First-principles data

In experiments on VMoO5 (P4/n), the ordered moment is 0.41 μB (for V, 2 K, neutron powder diffraction). vanadyl molybdate [P4/n] was studied in r²SCAN+U, where its largest atomic magnetic moment equals 0.69 Bohr magnetons and its lowest energy among non-FM spin configurations, referenced to FM equals -7 meV per magnetic atom.
Within r²SCAN+rVV10, Hg2TlAsBr2 [I-42d] is found to have a ρ of 7.52 g/cc, an energy relative to the most stable decomposition products of 109 meV per atom and an E_coh per atom of 2.05 eV/atom.
Within DFT (PBE), Rh2La3Te2 [R-3m] is found to have an enthalpy of formation of -1.20 eV/atom.
chromous fluoride [I4/mcm] (transition: Néel) was studied in PBE force theorem, mean field, where its Néel point from molecular-field theory with force-theorem exchange constants equals 862 K.
Within PBEsol+DMFT at 600 K with a fixed double counting, paramagnetic, Fe3As [Pm-3m] (double counting: fixed, kelvin: 600) is found to have a DMFT-calculated electronic gap of the paramagnet of 0.0 eV, a DMFT quasiparticle mass enhancement m*/m_b of 5.3, a DMFT Sommerfeld coefficient per mole of formula units of 176.0 mJ/(mol K²), a DMFT long-time local moment along one axis in the paramagnetic state, maximum over sites of 1.9 Bohr magnetons and a largest unscreened (instantaneous) local moment along one axis within DMFT of 2.40 Bohr magnetons.
Within r²SCAN+U, CrCo2LiO4 [P-1] is found to have a calculated VBM–CBM gap of 2.32 eV.
cobalt manganite [Cmcm] was studied in r²SCAN+U, where its enthalpy of formation equals -1.71 eV/atom.
iron monoxide [I4/mmm] was studied in spin-polarised G0W0 from HSE06, where its E(lowest unoccupied d) − E_CBM (G₀W₀/HSE06) equals 1.16 eV.
In experiments on BeTe (F-43m), the smallest direct gap is 4.1 eV (298 K). Within HSE06 hybrid DFT, beryllium telluride [P-3m1] is found to have a calculated smallest direct gap of 3.38 eV.
ZrNiGe [R3m] was studied in DFT (PBE), where its ρ equals 7.46 g/cc, its energy relative to the most stable decomposition products equals 27 meV per atom, its E_coh per atom equals 5.67 eV/atom and its density of states at the Fermi level equals 0.13 per eV per atom.
Within r²SCAN+U, Li8V9O40As7 [Pm] is found to have a mean atomic volume of 12.1 Å³ per atom.
InMgSe2 [I-4] was studied in HSE06 hybrid DFT, where its calculated smallest direct gap equals 1.43 eV.